When Mn6AgAlC2 (P4/mmm) is calculated with PET-OMat-S (machine-learned potential), the elastic stiffness constant C44 is 65.27 GPa. When an isolated sheet of ZrSSe (strained +1% along both in-plane axes) is calculated with DFT (LDA) (remark: doubtful), the ionization potential (IP) is 5.83 eV. When hexagonal ReB2 is calculated with PET-OMAD-S (machine-learned potential), the mean atomic volume is 9.0 Å³ per atom. In experiments on ReB2 (P63/mmc), the volume is 9.08 Å³/atom (diffraction). We ran r²SCAN+D3(BJ) on In4Se3S (P3m1, No. 156) and found that its unit cell dimension a is 3.984 Å, its length of lattice vector c is 16.79 Å, its mass per unit volume is 5.239 g/cm3 and its mean distance to the closest neighbouring atom is 2.614 Å. When intermetallic PtAg3 (Pm-3m, No. 221) is calculated with EAM (force field), the G_Hill is 44.21 GPa, the E_VRH is 120.1 GPa, the elastic stiffness constant C11 is 174.9 GPa, the elastic stiffness constant C12 is 124.5 GPa, the elastic stiffness constant C44 is 64.35 GPa and the Voigt-Reuss-Hill Poisson ratio ν_VRH is 0.358. We ran PBE+D3(BJ) on Ga4TeSe3 (P3m1, No. 156) (-1% isotropic strain within the (0001) plane) and found that its strain perpendicular to the (0001) plane is 0.529 %. When Rb4CuNiF8 (rubidium copper nickel fluoride) (I4/mcm, No. 140) is calculated with PBE+U, the total magnetic moment per atom is 0.21 μ_B/atom. We ran DFT-HSE06 on an isolated sheet of TiSn2S6 (titanium tin sulfide) and found that its conduction band minimum below the vacuum level is 5.62 eV. When chalcopyrite CuAlS2 (I-42d, No. 122) is calculated with DFT-PBE, the unit cell dimension a is 5.337 Å, the length of lattice vector c is 10.55 Å, the mass per unit volume is 3.419 g/cm3, the mean distance to the closest neighbouring atom is 2.291 Å, the shortest S nearest-neighbour distance is 2.280 Å and the d_max from S to its first coordination shell is 2.324 Å. Experiment gives it a = 5.336, c = 10.444 Å (chalcopyrite) and a density of 3.47 g/cm³ (chalcopyrite). We ran HSE06@PBE on SiGe2N4 (P21/m, No. 11) and found that its calculated Eg^dir is 4.513 eV. When WMoSSe3 (P3m1, No. 156) (-1.5% isotropic strain within the (0001) plane) is calculated with HSE06@PBE, the calculated Eg^dir is 2.020 eV. We ran DFT-PBE on sudburyite (PdSb) (P63/mmc) (started as P63/mmc) and found that its DOS within ~0.2 eV of EF is 0.470 states/eV per atom and its mean Fermi speed is 7.556 10⁵ m/s. When Cs2KLiCl4 (cesium potassium lithium chloride) (P4mm, No. 99) is calculated with DFT-PBEsol, the calculated electronic band gap is 3.91 eV. We ran DFT-PBEsol on AlGaO3 (aluminum gallium oxide) (R3c, No. 161) (+1% isotropic strain within the (11-20) plane) and found that its calculated Eg^dir is 3.816 eV. Experiment gives AlGaO3 (alloy, R-3c) a band gap of 6.45 eV (film, XPS energy-loss onset). We ran SevenNet-0 (machine-learned potential) on Ni2NBr (P-6m2, No. 187) and found that its ΔHf is 0.45 eV per atom. When ScMg2Se3F (P-6m2, No. 187) (+3% (0001) biaxial strain, out-of-plane dimension fixed) is calculated with DFT-PBEsol, the lowest Γ-point phonon frequency excluding acoustic modes (imaginary reported as negative) is 75.36 cm^-1, the orientationally averaged electronic relative permittivity εr,∞ is 7.898 and the n_avg (long-wavelength limit, mean over directions) is 2.810. When Cu2I3 (R-3c) (at 8 GPa) is calculated with DFT-PBE, the mean atomic volume is 24.0 Å³ per atom. When CdPbSeTe (Pmm2) is calculated with PET-OMat-S+D3(BJ) (machine-learned potential), the lowest Γ-point phonon frequency excluding acoustic modes (imaginary reported as negative) is 18.22 cm^-1. When an isolated sheet of Bi2Sc2SeTe5 is calculated with HSE03, the calculated Eg^dir is 1.499 eV. When intermetallic ErPt5 (P6/mmm, No. 191) is calculated with DFT-PBEsol, the unit cell dimension a is 5.287 Å, the length of lattice vector c is 4.391 Å, the mass per unit volume is 17.85 g/cm3, the mean distance to the closest neighbouring atom is 2.722 Å, the shortest Er nearest-neighbour distance is 3.052 Å and the d_max from Er to its first coordination shell is 3.436 Å. We ran SevenNet-l3i5 (machine-learned potential) on Ti2Fe4SnC (titanium iron tin carbide) (P4/mmm, No. 123) (under 5 GPa pressure) (remark: doubtful: it relaxed to a cell whose proportions differ from the given one's by over 8%) and found that its mean atomic volume is 11.8 Å³ per atom. When intermetallic AuIn (P3m1, No. 156) (-2% isotropic strain within the (0001) plane) is calculated with DFT-PBE, the mean atomic volume is 22.7 Å³ per atom. When In5GaN6 (Pmm2) is calculated with DFT-PBE (remark: without LO-TO splitting), the maximum zone-center phonon frequency (no LO-TO splitting) is 588 cm^-1. We ran PET-MAD-S 1.6 (machine-learned potential) on KNaI2 (R-3m) (+3% biaxial strain in the (0001) plane) and found that its strain energy Es is 4.805 meV/atom and its mean in-plane stress (negative in compression) is 0.654 GPa. When K2TaCl6 (potassium tantalum chloride) (Fm-3m, No. 225) is calculated with DFT-r2SCAN, the DOS within ~0.2 eV of EF is 0.838 states/eV per atom. When BaPbHf2O6 (barium lead hafnium oxide) (P4/mmm, No. 123) (-1.5% isotropic strain within the (001) plane) is calculated with DFT-PBEsol, the mean in-plane stress (negative in compression) is -6.455 GPa. We ran DFT-PBE on CdPtGe2O4 (Cm, No. 8) (remark: doubtful: it includes the strain energy of another functional's geometry) and found that its ΔHf is -0.71 eV per atom. We ran DFT-r2SCAN on GaAlNAs (P3m1, No. 156) and found that its DOS within ~0.2 eV of EF is 0.119 states/eV per atom. We ran GFN1-xTB (tight binding) on wurtzite GaN (P63mc) (-1% uniaxial strain along [1-100]) and found that its mean atomic volume is 12.9 Å³ per atom. As measured, unstrained GaN (P63mc) has a volume of 11.52 Å³/atom (diffraction). We ran MACE-MPA-0 (machine-learned potential) on NbMnCoAl (F-43m) (-1.5% biaxial strain in the (001) plane, other dimensions held) and found that its strain energy Es is 8.010 meV/atom and its mean in-plane stress (negative in compression) is -6.768 GPa. When intermetallic Ni4Al3In (Im-3m, No. 229) is calculated with DFT (LDA), the DOS within ~0.2 eV of EF is 0.430 states/eV per atom. We ran DFT-PBEsol on intermetallic AgAu6In5 (P3m1, No. 156) and found that its unit cell dimension a is 3.161 Å, its length of lattice vector c is 27.70 Å, its mass per unit volume is 12.92 g/cm3 and its mean distance to the closest neighbouring atom is 2.866 Å.